Calculated properties

## Cs2CaF4 (I4/mmm, no. 139)
an estimate of Ce³⁺'s light (PBEsol ΔSCF and a learned potential's force constants, scaled to measurement) results
estimated energy of Ce³⁺'s 5d-4f emission: 3.80 eV

## NaLa(CN2)2 (I422, no. 97)
an estimate of Ce³⁺'s light (r2SCAN+U ΔSCF and a learned potential's force constants, scaled to measurement) results
estimated energy of Ce³⁺'s 5d-4f emission: 2.98 eV

## takedaite (Ca3(BO3)2)
an estimate of Ce³⁺'s light (r2SCAN+U ΔSCF and a learned potential's force constants, scaled to measurement) results
estimated energy of Ce³⁺'s 5d-4f emission: 3.22 eV

## Cs3CaH5 (Immm, no. 71)
an estimate of Ce³⁺'s light (PBEsol ΔSCF and a learned potential's force constants, scaled to measurement) results
estimated energy of Ce³⁺'s 5d-4f emission: 1.85 eV

## CaSiN2 (P2_12_12_1, no. 19)
an estimate of Ce³⁺'s light (r2SCAN+U ΔSCF and a learned potential's force constants, scaled to measurement) results
estimated energy of Ce³⁺'s 5d-4f emission: 2.52 eV

## Ba4Lu2ScHO7I2 (I4mm, no. 107)
an estimate of Ce³⁺'s light (PBEsol ΔSCF and a learned potential's force constants, scaled to measurement) results
estimated energy of Ce³⁺'s 5d-4f emission: 2.17 eV

## CaLaAl3O7 (P21)
an estimate of Ce³⁺'s light (PBEsol ΔSCF and a learned potential's force constants, scaled to measurement) results
estimated energy of Ce³⁺'s 5d-4f emission: 3.04 eV

## CaZn(CO3)2 (Pmna, no. 53)
an estimate of Ce³⁺'s light (PBEsol ΔSCF and a learned potential's force constants, scaled to measurement) results
estimated energy of Ce³⁺'s 5d-4f emission: 3.07 eV